Calculated properties

With r²SCAN, we obtain for B3 C1 Nb3 (Cmcm) a calculated energy gap of 0.00 eV.

With HSE, we obtain for KAuSe2 (P4/mbm) a calculated energy gap of 1.66 eV.

With r²SCAN, we obtain for full-Heusler Co2MnSn a calculated energy gap of 0.00 eV.

Calculations on Hg3SbI2Cl (Pm) with HSE yield a calculated energy gap of 1.13 eV.

Calculations on C1 V3 (Cmcm) with r²SCAN yield a calculated energy gap of 0.00 eV.

With r2SCANh, we obtain for Bi1 La1 O3 (R3c) a calculated energy gap of 4.41 eV.

Calculations on As4 Be1 Sn2 Zn1 (I-42m) with r2SCAN+rVV10 yield a calculated energy gap of 0.48 eV.

Calculations on Ba5 O2 Sb2 (Ima2) with r2SCAN+rVV10 yield a calculated energy gap of 1.35 eV.

Calculations on ZrSeBr (Pmmn) with rev-vdW-DF2 yield a calculated energy gap of 0.00 eV.

With r²SCAN, we obtain for Co1 Ni2 Ta1 (Pmmn) a calculated energy gap of 0.00 eV.

Calculations on B8 AlP with HSE yield a calculated energy gap of 0.00 eV. Experimentally, AlP (phase not stated) has a band gap of 2.5 eV (indirect, at low temperature).

With rev-vdW-DF2, we obtain for As1 Bi3 S3 Te3 (P1) (remark: without spin-orbit coupling) a calculated energy gap of 0.40 eV.

With HSE, we obtain for AgIn2SbTe2 (I-4m2) a calculated energy gap of 0.47 eV.

Calculations on Ca1 S4 Tb2 (I-42d) with HSE (remark: 4f levels left out) yield a calculated energy gap of 3.06 eV.

With HSE, we obtain for YScSiO5 (C2/c) a calculated energy gap of 6.55 eV.

Calculations on Ga1 Te2 Tl1 (I4/mcm) with HSE yield a calculated energy gap of 1.01 eV. Measurements on it find a band gap of 0.84 eV (thermal gap from electrical transport).

Calculations on Cd1 Mg2 Te3 (Cc) with G0W0 with spin-orbit coupling yield a calculated energy gap of 3.03 eV.

With r2SCAN+rVV10, we obtain for Mo1 N4 Zn3 (Pmn2_1) a calculated energy gap of 2.45 eV.

With r²SCAN, we obtain for Cd1 S5 Zn4 (P3m1) a calculated energy gap of 1.97 eV. When Cd1 S5 Zn4 (alloy, F-43m) is measured, the band gap is 3.25 eV (film, 190 nm, optical absorption).

With r2SCAN+rVV10, we obtain for Dy3 In3 Pd2 (P-62m) (remark: 4f levels left out) a calculated energy gap of 0.00 eV.

With r²SCAN, we obtain for Zr3C2H (P-3m1) a calculated energy gap of 0.00 eV.

Calculations on Ba2 O13 Y2 Zn8 (Cm) with HSE yield a calculated energy gap of 3.21 eV.

Calculations on Ge4 S3 Te1 (P-1) with an optimally tuned hybrid with spin-orbit coupling yield a calculated energy gap of 1.34 eV.

Calculations on Ca2 O4 Sn1 (Pbam) with an optimally tuned hybrid with spin-orbit coupling yield a calculated energy gap of 5.33 eV. Measurements on Ca2 O4 Sn1 (Pbam) find a band gap of 5.05 eV.